DFT results

Task: estimate the revTPSS result for Pd2Ge (P6_3/mmc, No. 194) (on the lattice of Pd2Si).
Answer: calculated band gap 0.00 eV

Task: estimate the HSE06@PBE result for ZrSSe (C2/m, No. 12) (+0.75% uniaxial strain along [010]).
Answer: calculated band gap 1.22 eV
As measured, unstrained ZrSSe (alloy, P-3m1) has a band gap of 1.32 eV (optical absorption).

Q: What does PBE+SOC give for TiHfCSi (R3m, No. 160)?
A: The density of electronic states g(E) within roughly 0.2 eV on either side of the Fermi level is 0.410 states/eV per atom and the average Fermi velocity is 4.656 10⁵ m/s.

Q: What does GFN1-xTB (tight binding) give for NiAs-type AlAs (P63/mmc) (remark: doubtful: it relaxed to a cell whose proportions differ from the given one's by over 8%)?
A: The mean atomic volume is 16.8 Å³/atom.
Measurements on AlAs (F-43m) find a volume of 22.67 Å³/atom (diffraction).

Task: estimate the CHGNet 0.3.0 (machine-learned potential) result for α-B (R-3m) (+1.5% uniaxial strain along [1-100]).
Answer: strain energy 0.306 meV/atom and σ_uniaxial (tensile > 0) 0.832 GPa

Q: What does GGA-PBE give for Al2Ta5C3 (R-3m, No. 166)?
A: The ρ is 11.94 g/cm^3, the avg. NN distance r_NN is 2.327 Å, the cell length a is 3.100 Å, the cell parameter along the c axis is 49.87 Å and the average distance from the Ta site to the atoms in its nearest-neighbour shell is 2.199 Å.

Q: What does GGA-PBEsol give for HgY (R-3m, No. 166)?
A: The polycrystalline P-wave velocity is 3.222 km s⁻¹, the polycrystalline shear wave velocity is 1.622 km s⁻¹ and the Debye temperature derived from elastic moduli is 180.9 K.

Q: What does PBE+D3(BJ) give for MoWS4 (Pm, No. 6) (+1.2% biaxial strain in the (001) plane)?
A: The cell length a is 5.753 Å, the unit-cell parameter b is 3.224 Å, the cell parameter along the c axis is 11.57 Å, the ρ is 6.347 g/cm^3, the avg. NN distance r_NN is 2.412 Å and the shortest W nearest-neighbour distance is 2.388 Å.

Task: estimate the PET-OMat-S (machine-learned potential) result for AlSc3Y3N7 (R3m, No. 160).
Answer: mean atomic volume 12.4 Å³/atom

Task: estimate the AM05 result for C15 V2Ta (+2% uniaxial strain along [001]) (remark: without LO-TO splitting).
Answer: highest phonon wavenumber at q = 0 (without LO–TO splitting) 373 cm^-1

Task: estimate the r²SCAN result for Zn3Ba2As2O2 (I4/mmm, No. 139).
Answer: calculated lowest direct bandgap 0.718 eV

Task: estimate the PET-OMAD-S (machine-learned potential) result for AgPAsI (Pmm2, No. 25) (remark: doubtful: it relaxed to a cell whose proportions differ from the given one's by over 8%).
Answer: bulk elastic modulus 41 GPa

Task: estimate the GGA-PBE result for a sheet of SnPbSSe (remark: doubtful).
Answer: E_vac − E_CBM 2.82 eV

Q: What does WC give for Ni2GeSi (Pmm2, No. 25) (+2% uniaxial strain along [100], other dimensions held)?
A: The calculated band gap is 0.00 eV.

Task: estimate the GFN1-xTB (tight binding) result for RuO2 (P42/mnm) (remark: without LO-TO splitting).
Answer: highest phonon wavenumber at q = 0 (without LO–TO splitting) 528 cm^-1
In the lab, it shows a highest zone-centre phonon of 716 cm⁻¹ (rutile, single crystal, B2g, highest of Raman-active modes only, Raman scattering).

Q: What does HSE06@PBE give for perovskite TaKO3?
A: The calculated lowest direct bandgap is 4.564 eV.
In the lab, it shows a smallest direct gap of 4.35 eV (single crystal, spectroscopic ellipsometry).

Q: What does GGA-PBEsol give for ferroelectric orthorhombic HfO2 (+2% biaxial strain in the (001) plane)?
A: The directional harmonic mean hole mass ⟨1/m_h*⟩⁻¹ is 1.877 m0, the strain energy is 12.10 meV/atom and the half-trace of the in-plane stress tensor (compression negative) is 8.853 GPa.

Task: estimate the rev-vdW-DF2 result for FeSe (P4/nmm) (remark: doubtful).
Answer: mean atomic volume 18.1 Å³/atom
In experiments on it, the volume is 19.68 Å³/atom (293 K, diffraction).

Q: What does GGA-PBEsol give for NbAlCoNi (Pmmm)?
A: The lowest optical phonon frequency at Γ (imaginary shown as negative) is -51.36 cm^-1.

Q: What does PET-OMat-S (machine-learned potential) give for Na3ZnCl5 (I4/mcm)?
A: The lowest optical phonon frequency at Γ (imaginary shown as negative) is -78.05 cm^-1.

Q: What does GGA-PBEsol give for AlFeLa2O6 (P4/mmm, No. 123)?
A: The cell length a is 3.779 Å, the cell parameter along the c axis is 7.621 Å, the ρ is 6.969 g/cm^3 and the avg. NN distance r_NN is 2.043 Å.

Q: What does rVV10 give for periclase (MgO)?
A: The mean atomic volume is 9.6 Å³/atom.
When it is measured, the volume is 9.34 Å³/atom (296 K, diffraction).

Task: estimate the LDA result for BiHgCaF (P4/nmm, No. 129).
Answer: density of electronic states g(E) within roughly 0.2 eV on either side of the Fermi level 0.226 states/eV per atom

Task: estimate the PET-OMat-S (machine-learned potential) result for Nb2HfCN2 (C2/m, No. 12).
Answer: bulk elastic modulus 265 GPa